Computed values

When intermetallic Hf3Nb3Pt2 (Pmm2, #25) (in the Ta3Nb3Pt2 lattice) is calculated with GGA-PBEsol, the bulk modulus is 240 GPa.
Experiment gives unstrained HgO (Pnma) a band gap of 1.9 eV (powder). When hexagonal HgO (biaxially strained by +1.5% in the (10-10) plane) is calculated with r2SCAN+D3(BJ), the computed band gap is 1.45 eV.
We ran r²SCAN on strontium chromium oxide (Sr2Cr2O5) (Pmmm, #47) (NSP calculation) and found that its lattice constant a is 3.796 Å, its lattice constant b is 3.803 Å, its lattice constant c is 7.597 Å, its density is 5.440 g/cm³ and its mean distance to the nearest neighbour is 2.032 Å.
When Bi2RhIrBa2F2 (P-4m2, #115) is calculated with vdW-DF-cx, the density of states within about 0.2 eV of the Fermi level is 0.566 states/eV per atom.
We ran LDA on vanadium telluride (VTe2) (P6_3mc, #186) (biaxially strained by +2.25% in the (0001) plane) and found that its net magnetic moment is 0.18 μB per atom.
When gold chloride (AuCl3) (P2_1/c, #14) (biaxially strained by +3% in the (001) plane) is calculated with HSE06@PBE, the computed band gap is 2.49 eV.
When K3SiF7 (P4/mbm, #127) is calculated with GGA-PBEsol (remark: doubtful), the hole mass (harmonic mean over directions) is 5.676 m_e.
We ran HSE on CaB2O4 (Cccm, #66) and found that its computed smallest direct gap is 7.455 eV and its median energy of the optical transitions is 15.65 eV.
Experimentally, Sr2IrO4 (I41/acd) has an ordered moment of 0.3 μB (for Ir). We ran r²SCAN on strontium iridium oxide (Sr2IrO4) (P2/m, #10) and found that its density of states within about 0.2 eV of the Fermi level is 0.213 states/eV per atom, its spin polarisation near the Fermi level is -98.00 %, its shear modulus (Hill average) is 44.21 GPa, its Young's modulus (Hill average) is 113.6 GPa, its largest spin moment on one atom is 0.488 μB and its Poisson's ratio (Hill average) is 0.285.
When Fr3HI2 (P-3m1, #164) is calculated with HSEsol, the elastic constant C33 is 13.99 GPa, the elastic constant C44 is 8.18 GPa, the Poisson's ratio (Hill average) is 0.291, the longitudinal speed of sound in a polycrystal is 1.674 km/s, the transverse speed of sound in a polycrystal is 0.909 km/s and the elastic Debye temperature is 81.98 K.
When BaSrLaRuO6 (F-43m) is calculated with OFR2 (remark: not the ground state; doubtful), the hole mass (harmonic mean over directions) is 1.850 m_e.
We ran evGW0@PBEsol on ordered In0.25Al0.75P (Amm2, #38) (biaxially strained by -2% in the (100) plane) and found that its computed smallest direct gap is 2.049 eV.